Calculated properties

formula & symmetry & case & functional & work function Φ [eV] & experimental value \\
\hline
orthorhombic ordered TiGe$_{0.5}$Si$_{0.5}$(100) & Amm2, #38 & outermost layer TiGe, subsurface TiSi & DFT (r2SCAN) & 4.0 & - \\
tetragonal BaNiS$_2$(110) & P4/nmm, #129 & outermost layer half a layer of S, subsurface BaNiS & DFT (r2SCAN) & 4.7 & - \\
orthorhombic EuNiGe$_2$(110) & Cmcm, #63 & outermost layer Eu, subsurface Ge & DFT (r2SCAN) & 3.0 & - \\
hexagonal EuAg$_5$(10$\bar{1}$0) & P6/mmm, #191 & outermost layer Ag, subsurface 2 Ag & DFT (r2SCAN) & 4.1 & - \\
tetragonal BaMgZn$_2$Al(101) & I$\bar{4}$m2, #119 & outermost layer half a layer of Ba, subsurface Mg & DFT (r2SCAN) & 2.4 & - \\
rhombohedral Sc$_3$HfAl$_8$(01$\bar{1}$2) & R3m, #160 & outermost layer 6 Al, subsurface ScHf & DFT (r2SCAN) & 4.3 & - \\
orthorhombic AgPdF$_5$(001) & Immm, #71 & outermost layer F, subsurface AgPdF$_3$ & DFT (r2SCAN) & 8.4 & - \\
rock-salt VN & Fm-3m & (311) surface, ending in half a plane of N over V & DFT (r2SCAN) & 4.3 & VN (Fm-3m): work function = 2.75 eV (thermionic emission) \\
cubic Mo$_2$Cu$_3$Ga$_8$(100) & I$\bar{4}$3d, #220 & outermost layer half a layer of Cu, subsurface Mo$_2$Cu & DFT (r2SCAN) & 4.0 & - \\
Ca4InO5 & I4/m & (100) surface, ending in half a plane of InO over CaO & DFT (r2SCAN) & 2.6 & - \\
SrCo2GeN & Cmcm & (001) surface, ending in Co over N & DFT (r2SCAN) & 4.5 & - \\
La5Sn3 & P63/mcm & (10-10) surface, ending in Sn over La & DFT (r2SCAN) & 3.8 & - \\
orthorhombic Mg$_2$In$_3$Sn$_3$(001) & Pmmm, #47 & outermost layer MgIn, subsurface 2 Sn & DFT (r2SCAN) & 3.9 & - \\
antiperovskite Ca$_3$SnO(210) & Pm$\bar{3}$m, #221 & outermost layer CaSn, subsurface Ca$_2$O & DFT (r2SCAN) & 3.2 & - \\
Pt3B & Imm2 & (010) surface, ending in Pt over PtB & DFT (r2SCAN) & 5.1 & - \\
tetragonal ordered Hg$_{0.8}$Cd$_{0.2}$Te$_{0.2}$Se$_{0.8}$(101) & I$\bar{4}$m2, #119 & outermost layer Se, subsurface Hg and Se & r²SCAN+rVV10 & 5.5 & - \\
tetragonal Ca$_5$Ag$_4$Zn(100) & P4/mmm, #123 & outermost layer 5 Ca, subsurface Ag$_4$Zn & DFT (r2SCAN) & 3.1 & - \\
L12 VRh$_3$(111) & - & outermost layer VRh$_3$, subsurface VRh$_3$ & DFT (r2SCAN) & 5.0 & - \\
orthorhombic Sr$_2$PdAuIn$_4$(100) & Amm2, #38 & outermost layer half a layer of In, subsurface SrAu & DFT (r2SCAN) & 3.7 & - \\
Ba2Mg3In5 & P-4m2 & (001) surface, ending in In over 2 Mg & DFT (r2SCAN) & 4.1 & - \\
ScFe6Ge4 & R-3m & (01-12) surface, ending in Ge over 2 Fe & DFT (r2SCAN) & 4.7 & - \\
trigonal Sr$_2$Ni$_3$CuSi$_2$(0001) & P3m1, #156 & outermost layer Sr, subsurface Ni & DFT (r2SCAN) & 3.3 & - \\
hexagonal MoN (molybdenum mononitride) & P6$_3$/mmc, #194 & (10$\bar{1}$0) surface, outermost layer N, subsurface 2 Mo & DFT (r2SCAN) & 4.8 & MoN (phase not stated): work function = 5.33 eV (capacitor top electrode material) \\
tetragonal Nb$_9$Ni$_4$Ge(100) & I4/mcm, #140 & outermost layer half a layer of NbGe, subsurface Nb & DFT (r2SCAN) & 4.0 & - \\
tetragonal TbV$_4$Fe$_8$(100) & I4/mmm, #139 & outermost layer TbV$_2$Fe$_2$, subsurface V & DFT (r2SCAN) & 4.1 & - \\
TbMgSn & I4/mmm & (101) surface, ending in half a plane of Mg over Tb & DFT (r2SCAN) & 3.3 & - \\
rhombohedral PdTe (palladium monotelluride) & R3m, #160 & (11$\bar{2}$0) surface, outermost layer Te, subsurface Pd & DFT (r2SCAN) & 4.9 & - \\
NdRh3Si2 & Imma, no. 74 & (0 1 0)-oriented surface, Si termination above 2 Rh & DFT (r2SCAN) & 4.8 & - \\
B2 NiAl & Pm-3m & (100) surface, ending in Al over Ni & DFT (r2SCAN) & 3.9 & NiAl (CsCl structure (B2), Pm-3m): work function = 4.81 eV ((110) face, photoemission low-energy cutoff) \\
orthorhombic HoZn$_2$(011) & Imma, #74 & outermost layer HoZn, subsurface Zn & DFT (r2SCAN) & 3.4 & - \\
tetragonal ScFeC$_2$(100) & P4/nmm, #129 & outermost layer ScFeC$_2$, subsurface ScFeC$_2$ & DFT (r2SCAN) & 3.6 & - \\
orthorhombic La$_2$CuGe$_6$(113) & Amm2, #38 & outermost layer 3 Ge, subsurface 2 La & DFT (r2SCAN) & 3.5 & - \\